DFT results

cubic NbNiO6Sr2 in #225 was studied in DFT (r2SCAN), where its calculated gap between filled and empty bands at the mesh's k-points, which can be wider than the band gap (0 if under 0.1 eV) equals 0.00 eV.

tetragonal Na2NbO6Ta in #123 was studied in DFT (PBE) (remark: doubtful: it includes the strain energy of another functional's geometry), where its formation energy equals -2.54 eV/atom.

hexagonal ordered In0.5Al0.5As in #187 was studied in DFT (PBEsol), where its volume equals 24.6 Å³/atom.

Within DFT (PBEsol), orthorhombic AlB4InMn4 in #65 (ferromagnetic configuration) is found to have a net magnetic moment of 0.10 μB/atom.

Within DFT-LDA, ZnSiN2 in P3m1 (+2% uniaxial strain along [0001], other dimensions held) is found to have a calculated band gap of 1.00 eV.

In3GaTe2Se2 in P3m1 (+1.5% biaxial strain in the (0001) plane) was studied in hybrid DFT (HSE06) (remark: doubtful: the step to a band edge, which was taken from another method's bands, may not hold here), where its calculated smallest direct gap equals 0.528 eV.

Within DFT (PBE), L11 CuPt in #166 (-0.5% isotropic strain within the (0001) plane) is found to have a volume of 14.0 Å³/atom.

GeSiO4 in Cc (+0.8% biaxial strain in the (001) plane) was studied in MACE-MPA-0 (machine-learned potential), where its volume equals 16.6 Å³/atom.

fluorite-type nickel disilicide was studied in PET-MAD-S 1.6 (machine-learned potential), where its volume equals 12.9 Å³/atom. As measured, it has a volume of 13.17 Å³/atom (diffraction).

rhombohedral chromium trifluoride (CrF3) in #167 (spins antiparallel between neighbouring (10-10) planes) was studied in DFT (PBEsol), where its volume equals 11.6 Å³/atom.

An isolated sheet of indium monosulfide (InS) was studied in MACE-MPA-0 (machine-learned potential), where its lowest optical phonon at the zone centre (negative if imaginary) equals 47.93 cm⁻¹.

Ti2S3Se in P3m1 (on the lattice of Mo2S3Se) was studied in DFT (PBEsol), where its density of states within about 0.2 eV of the Fermi level equals 0.391 states/eV per atom.

Within PBE+D3(BJ), monoclinic Cd3SSeTe in #9 is found to have a volume of 29.6 Å³/atom.

Within PET-OMAD-S (machine-learned potential), ScGaN2 in Imma is found to have an energy relative to the R-3m order of 27.38 meV/atom.

orthorhombic ReTa in #65 was studied in DFT (PBE), where its formation energy equals -0.21 eV/atom.

cubic AgGa2Ti in #225 was studied in PET-OMat-S (machine-learned potential), where its volume equals 16.8 Å³/atom.

Within DFT-LDA, AlSiGeNbO8 in I-4m2 is found to have an elastic constant C13 of 168.6 GPa, an elastic constant C33 of 468.6 GPa, an elastic constant C44 of 51.67 GPa, a Poisson's ratio (Hill average) of 0.360, a longitudinal speed of sound in a polycrystal of 8.306 km/s and a transverse speed of sound in a polycrystal of 3.881 km/s.

orthorhombic CPbSnV in #25 was studied in r2SCAN+rVV10, where its density of states within about 0.2 eV of the Fermi level equals 0.587 states/eV per atom.

trigonal SSeW in #164 was studied in DFT-LDA (remark: doubtful: it includes the strain energy of another functional's geometry), where its energy relative to the P3m1 order equals 2.283 meV/atom.

Within revTPSS, monoclinic ordered Sc0.75In0.25N in #12 (-1.5% isotropic strain within the (001) plane) is found to have a mean electron effective mass of 0.33 m_e.

orthorhombic FeO6Pb2Ta in #53 was studied in MACE-MPA-0 (machine-learned potential) (remark: not the ground state), where its volume equals 13.3 Å³/atom.

rhombohedral Ag2NbO6Ta in #146 was studied in PBE0, where its calculated smallest direct gap equals 4.232 eV.

Cd2SeTe in P-4m2 was studied in DFT (PBE), where its volume equals 32.7 Å³/atom.

orthorhombic CoIrRuSi8Ti in #25 was studied in DFT (PBEsol), where its calculated band gap equals 0.00 eV.